Calculated properties

In experiments on MnH3C7O3 (P-1), the volume is 12.14 Å³/atom (150 K, diffraction).
Q: What does r2SCAN+rVV10 give for MnH3C7O3 (P-1, #2)?
A: The mean atomic volume is 11.4 A^3/atom.

Q: What does r2SCAN+rVV10 give for BaSb2 (P21/m)?
A: The mean atomic volume is 35.3 A^3/atom.

Experiment gives Mg3(BO3)2 (Pnnm) a volume of 9.29 Å³/atom (diffraction).
Q: What does r2SCAN give for Mg3(BO3)2 (Pnnm)?
A: The mean atomic volume is 9.3 A^3/atom.

Task: estimate the r2SCAN+rVV10 result for SrAg2IrCl8 (P2/m).
Answer: mean atomic volume 24.0 A^3/atom